Calculated properties

Cd3MgSe2S2 (P-42m), superlattice with 2/2 periodicity | DFT (PBE) | directionally averaged hole effective mass (harmonic mean) 0.340 m_e
ordered AlSb0.5As0.5 (P-4m2), superlattice with 2/2 periodicity | DFT (LDA) | arithmetic mean of the Voigt and Reuss shear moduli 36.51 GPa | E_VRH 92.10 GPa
cadmium dichloride, nanosheet, 2L, θ = 180°, Cl atop Cl | MS2 | valence band maximum below the vacuum level 8.26 eV
niobium(IV) selenide, nanosheet | PET-OMat-S (machine-learned potential) (remark: doubtful: it includes the strain energy of another functional's geometry) | formation energy per atom -0.84 eV per atom
Ru3ScC (Pm-3m) | DFT (PBE) | formation energy per atom -0.30 eV per atom
ScSbSe2Te, nanosheet, double layer, no relative rotation, tellurium above deeper-lying selenium | DFT (LDA) (remark: doubtful) | workfunction 3.86 eV
Ni2Pt2Co (R3m) | DFT (r2SCAN) (remark: doubtful: it includes the strain energy of another functional's geometry) | formation energy per atom -0.04 eV per atom
W2Ta2GeSi7 (Pm), superlattice with 2/2 periodicity | SevenNet-l3i5 (machine-learned potential) | arithmetic mean of the Voigt and Reuss shear moduli 92.23 GPa | E_VRH 243.5 GPa | Poisson's ratio (Voigt–Reuss–Hill average) 0.320 | longitudinal sound velocity v_l (polycrystalline) 6.010 km s⁻¹ | shear sound speed (polycrystalline) 3.092 km s⁻¹ | θ_D^el 424.4 K
2H-WSe2 (P63/mmc) | GFN1-xTB (tight binding) | volume 18.9 Å^3/atom [measured: volume = 20.15 Å³/atom (diffraction)]
AlCuNiMo (Pmmm) | DFT (r2SCAN) (remark: doubtful: it includes the strain energy of another functional's geometry) | formation energy per atom -0.04 eV per atom
InScY (P3m1), superlattice with 4/4 periodicity | DFT (PBE) | formation energy per atom -0.38 eV per atom
CdBr2, sheet | DFT (LDA) | valence band maximum below the vacuum level 7.25 eV
InAlGa2N2As2 (P3m1), superlattice with 1/1 periodicity | rSCAN (remark: doubtful: it includes the strain energy of another functional's geometry) | formation energy per atom -0.11 eV per atom
Cu2RbCsS4 (C2/m), superlattice with 2/2 periodicity | DFT (r2SCAN) (remark: doubtful) | directionally averaged hole effective mass (harmonic mean) 3.582 m_e
MoTiSiGe (P-6m2), superlattice with 4/4 periodicity | DFT (r2SCAN) | formation energy per atom -0.27 eV per atom
ordered In0.5Ga0.5Sb (P3m1), superlattice with 3/3 periodicity | DFT (PBEsol) | formation energy per atom -0.06 eV per atom
LuSbPNF2 (Pmm2), superlattice with 1/1 periodicity | DFT (PBE) | calculated bandgap 0.00 eV
Hg2SiGeN4 (P3m1), superlattice with 1/1 periodicity | DFT (PBE) (remark: doubtful: it includes the strain energy of another functional's geometry) | formation energy per atom 0.49 eV per atom
Nb6IrAu (P-4m2), 2 + 2 superlattice | SCAN | density of states N(E) averaged over approximately E_F ± 0.4 eV 0.878 states/eV per atom
AgAu (P3m1), 4 + 4 superlattice | EAM (force field) | volume 17.0 Å^3/atom
MnCo2Ni (P3m1) | MEAM (force field) | volume 11.3 Å^3/atom
PdPtAu2 (P-6m2), 3 + 3 superlattice | DFT (LDA) | volume 15.6 Å^3/atom
MoWSe2S2 (P-6m2), superlattice with 2/2 periodicity | PBE+D3(BJ) | formation energy per atom -0.80 eV per atom
AuAl3 (I4/mmm) | DFT (PBE) (remark: doubtful: it includes the strain energy of another functional's geometry) | formation energy per atom -0.12 eV per atom